First-principles data

compound	space group	system	functional	remark	result	measured
hexagonal NiBaO3	P63mc	+2% biaxial strain in the (10-10) plane	DFT (PBEsol)	-	c-axis length 4.886 Å; crystallographic density D_x 6.080 g/cm^3; average nearest-neighbor distance 2.052 Å; min. Ba–1NN distance 2.760 Å; longest center-to-vertex distance in the Ba coordination polyhedron 3.610 Å; strain perpendicular to the (10-10) plane -1.005 %	unstrained NiBaO3 (P63mc): c = 4.83 Å
tetragonal SnHgCu2S4	I-42m	-1.5% uniaxial strain along [100]	r2SCAN meta-GGA	-	c-axis length 10.99 Å; crystallographic density D_x 5.606 g/cm^3; average nearest-neighbor distance 2.355 Å; min. Cu–1NN distance 2.304 Å; longest center-to-vertex distance in the Cu coordination polyhedron 2.306 Å; average transverse strain 0.610 %	unstrained SnHgCu2S4 (tetragonal, I-42m): c = 10.882 Å, density 5.66 g/cm³ (X-ray density)
MgPt4Zn3	I4/mmm	-1.2% biaxial strain in the (100) plane	r2SCAN meta-GGA	-	c-axis length 13.83 Å; crystallographic density D_x 14.52 g/cm^3; average nearest-neighbor distance 2.639 Å; min. Zn–1NN distance 2.627 Å; longest center-to-vertex distance in the Zn coordination polyhedron 2.877 Å; strain perpendicular to the (100) plane 1.318 %	-
hexagonal Co5Y	P6/mmm	+1% uniaxial strain along [11-20]	DFT (PBEsol)	-	c-axis length 3.882 Å; crystallographic density D_x 8.077 g/cm^3; average nearest-neighbor distance 2.454 Å; min. Co–1NN distance 2.378 Å; longest center-to-vertex distance in the Co coordination polyhedron 2.439 Å; average transverse strain -0.323 %	unstrained Co5Y (CaCu5 type, P6/mmm): a = 4.935, c = 3.964 Å, density 7.618 g/cm³ (X-ray density)
LiZnCdGaSe4	I-4	+0.75% biaxial strain in the (110) plane	HSE06 hybrid DFT	-	c-axis length 11.39 Å; crystallographic density D_x 4.756 g/cm^3; average nearest-neighbor distance 2.477 Å; min. Li–1NN distance 2.561 Å; longest center-to-vertex distance in the Li coordination polyhedron 2.573 Å; strain perpendicular to the (110) plane -0.619 %	-
trigonal ordered Ga0.25Al0.75As0.25Sb0.75	P3m1	+2% biaxial strain in the (10-10) plane	DFT (PBEsol)	-	c-axis length 14.34 Å; crystallographic density D_x 4.316 g/cm^3; average nearest-neighbor distance 2.603 Å; min. Sb–1NN distance 2.646 Å; longest center-to-vertex distance in the Sb coordination polyhedron 2.712 Å; strain perpendicular to the (10-10) plane -1.301 %	-
rhombohedral ordered InAs0.875Sb0.125	R3	+3% uniaxial strain along [11-20]	DFT (PBEsol)	-	c-axis length 12.83 Å; crystallographic density D_x 6.099 g/cm^3; average nearest-neighbor distance 2.650 Å; min. In–1NN distance 2.630 Å; longest center-to-vertex distance in the In coordination polyhedron 2.877 Å; average transverse strain -0.813 %	-
hexagonal ordered TiP0.5Sb0.5	P63/mmc	+1% uniaxial strain along [11-20]	r2SCAN meta-GGA	-	c-axis length 12.52 Å; crystallographic density D_x 5.694 g/cm^3; average nearest-neighbor distance 2.543 Å; min. Sb–1NN distance 2.815 Å; longest center-to-vertex distance in the Sb coordination polyhedron 2.821 Å; average transverse strain -0.270 %	-
YPdAl5	P4/mmm	-1% uniaxial strain along [100]	r2SCAN meta-GGA	-	c-axis length 6.894 Å; crystallographic density D_x 4.332 g/cm^3; average nearest-neighbor distance 2.668 Å; min. Y–1NN distance 2.965 Å; longest center-to-vertex distance in the Y coordination polyhedron 3.030 Å; average transverse strain 0.157 %	-
trigonal Ga2AlAg3S6	P31c	+2.4% uniaxial strain along [11-20]	r2SCAN meta-GGA	-	c-axis length 13.64 Å; crystallographic density D_x 5.012 g/cm^3; average nearest-neighbor distance 2.412 Å; min. Ag–1NN distance 2.416 Å; longest center-to-vertex distance in the Ag coordination polyhedron 2.784 Å; average transverse strain -0.724 %	-
rhombohedral AlLaO3	R-3c	-1% biaxial strain in the (10-10) plane	HSE06 hybrid DFT	-	c-axis length 12.93 Å; crystallographic density D_x 6.655 g/cm^3; average nearest-neighbor distance 2.009 Å; min. O–1NN distance 1.885 Å; longest center-to-vertex distance in the O coordination polyhedron 1.902 Å; strain perpendicular to the (10-10) plane 0.592 %	unstrained AlLaO3 (rhombohedral perovskite, R-3c): density 6.51 g/cm³; unstrained AlLaO3 (trigonal perovskite, R-3c): a = 5.365, c = 13.112 Å (single crystal)
AgTl5	P4/mmm	-	DFT (PBEsol)	doubtful	c-axis length 13.44 Å	-
rhombohedral Sb4Te3	R-3m	-4.5% uniaxial strain along [11-20]	r2SCAN meta-GGA	doubtful	c-axis length 45.05 Å	unstrained Sb4Te3 (laitakarite type, R-3m): a = 4.26, c = 41.55 Å
scheelite-type VYO4	-	-2.4% biaxial strain in the (100) plane	HSE06 hybrid DFT	-	c-axis length 10.93 Å; crystallographic density D_x 4.925 g/cm^3; average nearest-neighbor distance 1.811 Å; min. Y–1NN distance 2.329 Å; longest center-to-vertex distance in the Y coordination polyhedron 2.353 Å; strain perpendicular to the (100) plane 2.316 %	unstrained VYO4 (I41/a): a = 5.032, c = 11.233 Å (powder, synchrotron X-ray diffraction); unstrained VYO4 (I41/amd): density 4.22 g/cm³ (298 K)
trigonal Rh2LaO6	P-31m	+2.4% biaxial strain in the (10-10) plane	r2SCAN meta-GGA	-	c-axis length 5.261 Å; crystallographic density D_x 5.969 g/cm^3; average nearest-neighbor distance 2.022 Å; min. La–1NN distance 2.445 Å; longest center-to-vertex distance in the La coordination polyhedron 2.482 Å; strain perpendicular to the (10-10) plane -2.541 %	-
tetragonal Al5Mn2Mo	I4/mmm	-4.5% uniaxial strain along [100]	r2SCAN meta-GGA	-	c-axis length 15.59 Å; crystallographic density D_x 5.046 g/cm^3; average nearest-neighbor distance 2.600 Å; min. Al–1NN distance 2.567 Å; longest center-to-vertex distance in the Al coordination polyhedron 2.874 Å; average transverse strain 1.881 %	-
rhombohedral Sb3Se4	R-3m	-1.2% uniaxial strain along [11-20]	r2SCAN+D3(BJ)	-	c-axis length 37.17 Å; crystallographic density D_x 5.956 g/cm^3; average nearest-neighbor distance 2.801 Å; min. Sb–1NN distance 2.737 Å; longest center-to-vertex distance in the Sb coordination polyhedron 3.104 Å; average transverse strain 0.939 %	-
tetragonal BiSn3Cu4Ba2	P-4m2	-2% biaxial strain in the (100) plane	r2SCAN meta-GGA	-	c-axis length 10.66 Å; crystallographic density D_x 7.704 g/cm^3; average nearest-neighbor distance 2.811 Å; min. Ba–1NN distance 3.423 Å; longest center-to-vertex distance in the Ba coordination polyhedron 3.806 Å; strain perpendicular to the (100) plane 1.917 %	-
Ga3Al2As5	I-4m2	+1.5% uniaxial strain along [100]	r2SCAN meta-GGA	-	c-axis length 28.11 Å; crystallographic density D_x 4.608 g/cm^3; average nearest-neighbor distance 2.457 Å; min. Al–1NN distance 2.454 Å; longest center-to-vertex distance in the Al coordination polyhedron 2.469 Å; average transverse strain -0.347 %	-
Cu2Mo2O7	P-1	-	DFT (PBEsol)	doubtful	c-axis length 7.349 Å	-
tetragonal Rh4HfLa2Ge3	P-4m2	+1% biaxial strain in the (100) plane	r2SCAN meta-GGA	-	c-axis length 10.97 Å; crystallographic density D_x 9.315 g/cm^3; average nearest-neighbor distance 2.673 Å; min. Hf–1NN distance 2.624 Å; longest center-to-vertex distance in the Hf coordination polyhedron 2.647 Å; strain perpendicular to the (100) plane -1.091 %	-
orthorhombic NaH6PO6	P212121	at 2.5 GPa	r2SCAN meta-GGA	doubtful: two programs disagree under PBEsol	c-axis length 11.25 Å	NaH6PO6 (P212121): a = 6.606, b = 7.275, c = 11.384 Å (diffraction, on the paper's own axes)
rhombohedral BiTaLi2Se6	R-3	-	DFT (PBEsol)	doubtful	c-axis length 16.93 Å	-
tetragonal HoPo	I4/mmm	+3% biaxial strain in the (001) plane	DFT (PBEsol)	-	c-axis length 6.532 Å; crystallographic density D_x 9.156 g/cm^3; average nearest-neighbor distance 3.167 Å; min. Ho–1NN distance 3.167 Å	-
tetragonal AlFe4Si3	P4/mmm	-0.8% biaxial strain in the (100) plane	r2SCAN meta-GGA	-	c-axis length 5.461 Å; crystallographic density D_x 6.762 g/cm^3; average nearest-neighbor distance 2.351 Å; min. Al–1NN distance 2.385 Å; longest center-to-vertex distance in the Al coordination polyhedron 2.404 Å; strain perpendicular to the (100) plane 0.497 %	-
tetragonal In3Ru	P42/mnm	-0.5% uniaxial strain along [100]	HSE06 hybrid DFT	-	c-axis length 7.283 Å; crystallographic density D_x 8.309 g/cm^3; average nearest-neighbor distance 2.661 Å; min. In–1NN distance 2.640 Å; longest center-to-vertex distance in the In coordination polyhedron 2.781 Å; average transverse strain 0.152 %	unstrained In3Ru (P42/mnm): a = 7.003, c = 7.247 Å (diffraction)
trigonal PbSn4	P-3m1	-	DFT (PBEsol)	doubtful	c-axis length 13.54 Å	-
rhombohedral In2YRbBr6	R3	-0.8% biaxial strain in the (10-10) plane	HSE06 hybrid DFT	-	c-axis length 20.95 Å; crystallographic density D_x 3.598 g/cm^3; average nearest-neighbor distance 2.951 Å; min. In–1NN distance 3.246 Å; longest center-to-vertex distance in the In coordination polyhedron 3.491 Å	-
tetragonal CuLi8	I4/mmm	-1% biaxial strain in the (100) plane	r2SCAN meta-GGA	doubtful	c-axis length 4.090 Å; longest center-to-vertex distance in the Cu coordination polyhedron 2.835 Å	-
tetragonal ordered Mo0.5W0.5O3	P4mm	-2% biaxial strain in the (001) plane	r2SCAN meta-GGA	doubtful: two programs disagree under PBEsol	c-axis length 4.122 Å; min. Mo–1NN distance 1.700 Å; strain perpendicular to the (001) plane 2.722 %	-
Ba2LuWO6	P4/mmm	+1% uniaxial strain along [100]	r2SCAN meta-GGA	-	c-axis length 8.261 Å; crystallographic density D_x 8.213 g/cm^3; average nearest-neighbor distance 2.195 Å; min. Ba–1NN distance 2.892 Å; longest center-to-vertex distance in the Ba coordination polyhedron 3.017 Å; average transverse strain -0.228 %	-
Li7NbO6	R3	+2% biaxial strain in the (11-20) plane	r2SCAN meta-GGA	-	c-axis length 14.85 Å; crystallographic density D_x 3.013 g/cm^3; average nearest-neighbor distance 1.921 Å; min. O–1NN distance 1.849 Å; longest center-to-vertex distance in the O coordination polyhedron 2.107 Å; strain perpendicular to the (11-20) plane -1.429 %	-